First-principles data

monoclinic C7H12Cl6N6O6 in C2, #5, under 3 GPa; r²SCAN+D3(BJ); V/N 10.4 A^3/atom [measured: C7H12Cl6N6O6 (C2) at ambient pressure: volume = 12.30 Å³/atom (295 K, diffraction)]
hexagonal YbRbS2 in P63/mmc, #194; r2SCAN meta-GGA; V/N 26.2 A^3/atom [measured: YbRbS2 (R-3m): volume = 26.11 Å³/atom (293 K, diffraction)]
orthorhombic CoRuIrMgC in Pmmm, #47; DFT (PBEsol); V/N 12.1 A^3/atom
cubic ZnNi4U in F-43m, #216; DFT (PBEsol); V/N 12.9 A^3/atom
cubic GaCoRuTa in F-43m, #216, (111) plane strained biaxially by +2%; DFT-LDA; V/N 13.6 A^3/atom
TiZnIn in P63/mmc; DFT (PBEsol); V/N 17.1 A^3/atom
hexagonal Pt2BaSi in P63/mmc, #194; r2SCAN meta-GGA; V/N 22.8 A^3/atom
tetragonal Cd5S2Se3 in I4/mmm, #139, uniaxial [001] strain of -3.6%; WC; V/N 21.1 A^3/atom
rhombohedral Bi2Sb2Se3Te3 in R-3m, #166, ordering with R-3m symmetry, 20% of pairs unlike; rev-vdW-DF2; V/N 30.7 A^3/atom
Sn4Ge10SiC in P1; r2SCAN meta-GGA; V/N 23.8 A^3/atom
MoSi2-type PdZr2 in I4/mmm, #139; EAM (force field); V/N 21.0 A^3/atom [measured: volume = 19.87 Å³/atom (diffraction)]
orthorhombic AgAuTi2 in Pmm2, #25; EAM (force field); V/N 17.8 A^3/atom
3R-TaS2 in R3m, #160, (0001) plane strained biaxially by +1%; BEEF-vdW; V/N 21.5 A^3/atom [measured: unstrained TaS2 (Fmm2): volume = 35.06 Å³/atom (diffraction)]
orthorhombic CuCaO2 in Cmmm, #65, (010) plane strained biaxially by +1.5%; HISS; V/N 11.9 A^3/atom
tetragonal Al4Co2AgRu in I4/mmm, #139; HSE06 hybrid DFT; V/N 12.7 A^3/atom
rhombohedral WLa6O12 in R-3, #148; PET-OMat-S (machine-learned potential); V/N 16.3 A^3/atom
rhombohedral PbCu3 in R-3m, #166; r2SCAN meta-GGA; V/N 15.5 A^3/atom
high-temperature cubic SnNi3, under 16 GPa; optB88-vdW; V/N 12.0 A^3/atom [measured: SnNi3 (Fm-3m) at ambient pressure: volume = 13.37 Å³/atom (diffraction)]
trigonal Mn2Li14O9 in P-3, #147, (0001) plane strained biaxially by +2%; rigid-ion Morse (force field); V/N 9.7 A^3/atom
TiMo2TaSi4 in Pmm2; SevenNet-0 (machine-learned potential); V/N 15.4 A^3/atom
rhombohedral Al2NP in R3m, #160; PBEsol+D3; V/N 14.9 A^3/atom
hexagonal GaW3C2 in P63/mmc, #194; PET-OMat-S (machine-learned potential); V/N 12.6 A^3/atom
cubic Fe3Ta in Fm-3m, #225; DFT (PBEsol); V/N 12.3 A^3/atom
tetragonal NiCu4Pt2Rh in I4/mmm, #139, (001) plane strained biaxially by -1%; PET-OMat-S (machine-learned potential); V/N 13.0 A^3/atom